Calculated properties

Compound; Space group; Case; Theory; Remark; Result; measured
monoclinic GaAl4Sb5; Cm; -; OFR2; -; mean electron mass 0.22 electron masses; -
TiMoGe; Pmm2; -; DFT-HSE06; doubtful: it includes the strain energy of another functional's geometry; energy of formation -0.46 eV per atom; -
orthorhombic Ti3AlB4; Pmmm; -; r2SCAN-L; doubtful: it includes the strain energy of another functional's geometry; energy of formation -0.86 eV per atom; -
orthorhombic Y2S2Se; Immm; +4.5% shear strain between [010] and [100]; DD-r2SCANH; -; computed smallest direct gap 3.536 eV; -
trigonal SrRuTeO6; P312; -; DFT-HSE06; -; computed band gap 1.90 eV; -
hexagonal aluminum antimonide; P6_3/mmc; +2% biaxial strain in the (0001) plane, other dimensions held; DFT-HSE06; without LO-TO splitting; top optical phonon 292 cm⁻¹; unstrained AlSb (F-43m): highest zone-centre phonon = 319 cm⁻¹ (infrared reststrahlen reflectivity)
orthorhombic RuCoAl; Cmcm; -1.6% biaxial strain in the (001) plane; r2SCAN+rVV10; -; net moment 0.87 μB per atom; -
Sr2HgI4; R-3m; -; rVV10; -; energy of formation -1.72 eV per atom; -
hexagonal palladium dioxide; P6_3mc; +1.5% biaxial strain in the (0001) plane, other dimensions held; rev-vdW-DF2; -; "energy relative to the unstrained cell 5.470 meV/atom; mean in-plane stress, positive in tension 5.397 GPa"; -
tetragonal Pt3RhCu2Al6; I4mm; -1% biaxial strain in the (001) plane; DFT-PBEsol; -; "density of states within about 0.4 eV of the Fermi level 0.348 states/eV per atom; energy relative to the unstrained cell 1.529 meV/atom; mean in-plane stress, positive in tension -1.648 GPa"; -
trigonal silver phosphate; P-3m1; +0.5% uniaxial strain along [11-20]; DD-PBE0; -; computed band gap 2.37 eV; -
orthorhombic ZrTaSi; Fmmm; -; DFT-PBEsol; -; "Poisson's ratio (Hill average) 0.228; longitudinal speed of sound in a polycrystal 5.843 km/s; transverse speed of sound in a polycrystal 3.470 km/s; elastic Debye temperature 444.3 K"; -
CdHg5S2Se4; P1; +1% biaxial strain in the (001) plane, other dimensions held; r2SCAN+D3(BJ); -; "energy relative to the unstrained cell 2.061 meV/atom; mean in-plane stress, positive in tension 1.162 GPa"; -
LuCuSi; P63mc; +3% biaxial strain in the (0001) plane; DFT-HSE06; -; "density of states within about 0.2 eV of the Fermi level 0.099 states/eV per atom; energy relative to the unstrained cell 18.95 meV/atom; mean in-plane stress, positive in tension 5.769 GPa"; -
tetragonal W5Mo3; P4/mmm; -; optB86b-vdW; -; volume 15.7 Å³ per atom; -
MgBeZn2Te4; P3m1; -; DFT-r2SCAN; -; volume 28.3 Å³ per atom; -